Crystal; Space group; Case; Theory; Remark; Result; experiment
Mg4Zn3CdS8; C2; -; DFT (LDA); -; calculated minimum vertical band gap 2.302 eV; -
Cd3Mg2Te5; R3m; -; DFT (r2SCAN); -; calculated minimum vertical band gap 1.592 eV; Cd0.6Mg0.4Te (alloy, F-43m): band gap 2.35 eV (film, 5 K)
Sr2ZnF6; I4/mmm; -; hybrid DFT (HSE06); doubtful: two programs disagree under PBEsol; calculated minimum vertical band gap 8.093 eV; -
C4H3BrN2; P21/c; -; DD-PBE0; -; calculated minimum vertical band gap 5.942 eV; -
In3AlSbP2As; Ima2; ε_biax = -1% in the (001) plane; PBE0; -; calculated minimum vertical band gap 1.389 eV; -
C3H6O; P21/c; under 1.5 GPa pressure; DFT (LDA); -; calculated minimum vertical band gap 3.243 eV; -
R-Nb2O5; -; -; DFT (r2SCAN); -; calculated minimum vertical band gap 3.357 eV; Nb2O5 (orthorhombic T-phase, Pbam): band gap 3.42 eV (powder, UV-vis spectroscopy)
Cu2CrSe4; I-42m; +1% uniaxial strain along [001]; hybrid DFT (HSE06); -; calculated minimum vertical band gap 1.035 eV; -
LiBa2CuAs2; P-6m2; cell parameters taken from LiBa2CuP2; GW (G0W0 from HSE06); -; calculated minimum vertical band gap 1.055 eV; -
C6N12O16; P21/c; at 3 GPa; HSE06+D3; -; calculated minimum vertical band gap 4.014 eV; -
Pb5SnS5Te; P3m1; -1.5% biaxial strain in the (0001) plane; hybrid DFT (HSE06); -; calculated minimum vertical band gap 0.896 eV; -
Ge2H12B2N2; P21/c; -; rVV10; -; calculated minimum vertical band gap 3.829 eV; -
K5CuP2; R-3m; -; sX-LDA; -; calculated minimum vertical band gap 1.224 eV; -
HAlSO5; C2/c; -; DSH; -; calculated minimum vertical band gap 10.90 eV; -
CaZn2O3; P3m1; under 12 GPa pressure; HSE06@PBE; -; calculated minimum vertical band gap 3.180 eV; -
HfTeHI; R3m; -; HSE06+D3; -; "calculated minimum vertical band gap 2.670 eV; hole effective mass mh* harmonically averaged over directions 0.560 m₀"; -